Simulation summary

| formula | symmetry | method | volume per atom [Å3/atom] | experiment |
|---|---|---|---|---|
| Cs2MnO3 | Cmcm | r²SCAN+U | 23 | - |
| WMo2O6 | P-31m | r²SCAN | 11 | - |
| Mg5PbBi2 | I-4m2 | r²SCAN | 30 | - |
| NaLiBe3O4 | P-6m2 | r²SCAN+rVV10 | 12 | - |
| SiB2O5 | Cc | r²SCAN | 21 | - |
| ZrIBr | P21/m | r²SCAN+rVV10 | 29 | - |
| Ca2GdO2(BO3) | C2/m | r²SCAN | 13 | - |
| CsYFe2O8 | P-3m1 | r²SCAN+U | 19 | - |
| Zn2Al2TaN5 | Cc | r²SCAN | 12 | - |
| Ti2TlC | P63/mmc | r²SCAN+rVV10 | 15 | - |
| Li5OBr3 | P4/mmm | PBE | 17 | - |
| Sr2InTaO6 | C2/m | r²SCAN | 13 | volume 13.61 Å³/atom (diffraction) |
| KAuTe | R3m | r²SCAN | 34 | KAuTe (P63/mmc): volume 30.36 Å³/atom (diffraction) |
| Cu2AlS2Cl | I-4m2 | r²SCAN+rVV10 | 18 | - |
| Fe2NiIrPt | Cm | r²SCAN | 13 | - |
| Cs4BeAs2 | R-3m | PBE | 44 | - |